Calculated properties

When rutile-type cobalt fluoride (transition: Néel) is calculated with r²SCAN+U fit to orders, Monte Carlo, the Néel point from a spin-model fit to magnetic orders is 28 K. Experimentally, it has a Néel temperature of 38 K (rutile, approximate). When TlCuFe2Se4 in P4122 (transition: Néel) is calculated with r²SCAN+rVV10 fit to orders, Monte Carlo, the Néel point from a spin-model fit to magnetic orders is 618 K. We ran r²SCAN+U fit to orders, Monte Carlo on the sodium nickel ruthenium oxide NaNiRuO$_{4}$ in P$\bar{1}$ (transition: Néel) and found that its Néel point from a spin-model fit to magnetic orders is 108 K. We ran r²SCAN fit to orders, Monte Carlo on the barium copper iron sulfide BaCuFeS$_{3}$ in C222$_{1}$ (transition: Néel) and found that its Néel point from a spin-model fit to magnetic orders is 357 K. When the thallium nickel chloride TlNiCl$_{3}$ in Pm$\bar{3}$m (transition: Néel) is calculated with r²SCAN+U+rVV10 fit to orders, Monte Carlo, the Néel point from a spin-model fit to magnetic orders is 362 K. When TlNiCl3 (P63/mmc) is measured, the Néel temperature is 13 K (magnetic susceptibility). We ran r²SCAN+U fit to orders, Monte Carlo on Cr$_{2}$OCl$_{2}$ in Fddd and found that its Néel point from a spin-model fit to magnetic orders is 160 K. We ran r²SCAN+U fit to orders, Monte Carlo on CsCoO2 in Pna21 (transition: Néel) and found that its Néel point from a spin-model fit to magnetic orders is 681 K. In the lab, CsCoO2 (Cmce) shows a Néel temperature of 423.7 K (by muon-spin relaxation). When the potassium cobalt oxide KCoO$_{2}$ in I$\bar{4}$2d is calculated with r²SCAN+U+rVV10 fit to orders, Monte Carlo, the Néel point from a spin-model fit to magnetic orders is 693 K. When ε-ferric oxyhydroxide is calculated with r²SCAN+U fit to orders, Monte Carlo, the Néel point from a spin-model fit to magnetic orders is 490 K. As measured, FeO(OH) (α, goethite) has a Néel temperature of 393 K (bulk). When perovskite potassium nickel trifluoride in Pm$\bar{3}$m (transition: Néel) is calculated with r²SCAN+U fit to orders, Monte Carlo, the Néel point from a spin-model fit to magnetic orders is 192 K. Experiment gives it a Néel temperature of 246 K (perovskite, single crystal). When the potassium silver iron iodide K$_{2}$AgFeI$_{6}$ in P2$_{1}$/c (transition: Néel) is calculated with r²SCAN+rVV10 fit to orders, Monte Carlo, the Néel point from a spin-model fit to magnetic orders is 93 K. When FeNiOF$_{3}$ in P2$_{1}$ (transition: Néel) is calculated with r²SCAN+U fit to orders, Monte Carlo, the Néel point from a spin-model fit to magnetic orders is 197 K.